Computed values

Crystal  Space group  System  Functional  Volume [Å³/atom]  measured
Ga3AlN3P  P3m1  -  HSE06 hybrid DFT  13.2  -
PbLi2GeS3Se  Cm, no. 8  -  optPBE-vdW  22.4  -
wurtzite GaN  -  -  GFN1-xTB (tight binding)  13.0  volume 11.52 Å³/atom (diffraction)
TeBr3  Cm, no. 8  external pressure of 0.5 GPa  r2SCAN+D3(BJ)  33.1  -
MgCdZn4Te6  P3m1  -  r2SCAN+D3(BJ)  29.9  -
Pd2B  Pnnm, no. 58  -  HSE06 hybrid DFT  12.6  volume 12.47 Å³/atom (diffraction)
Cu2MgSiSe4  Pmn21, no. 31  -  r2SCAN+D3(BJ)-ATM  21.7  volume 21.98 Å³/atom (293 K, diffraction)
Au3La4Ge  Pmm2, no. 25  -  DFT (PBEsol)  26.6  -
RbLi2PSeS3  Cm, no. 8  -  r2SCAN+D4  23.0  -
CoSi  Immm, no. 71  -  HSE06 hybrid DFT  11.1  -
SrBa  Cmmm, no. 65  -  DFT (PBEsol)  54.5  -
VZr2CN2  Cm, no. 8  -  DFT (PBEsol)  11.2  -
zinc-blende ZnO  -  -  r2SCAN meta-GGA  11.8  ZnO (P63mc): volume 11.90 Å³/atom (293 K, diffraction)
SnCd5S4Se2  P-3m1, no. 164  -  HSE06 hybrid DFT  21.9  -
Zr3Ti6CN2  C2/m  -  AM05  15.0  -
GaInCu2Se4  I-4, no. 82  -  r2SCAN+D3(BJ)-ATM  22.9  -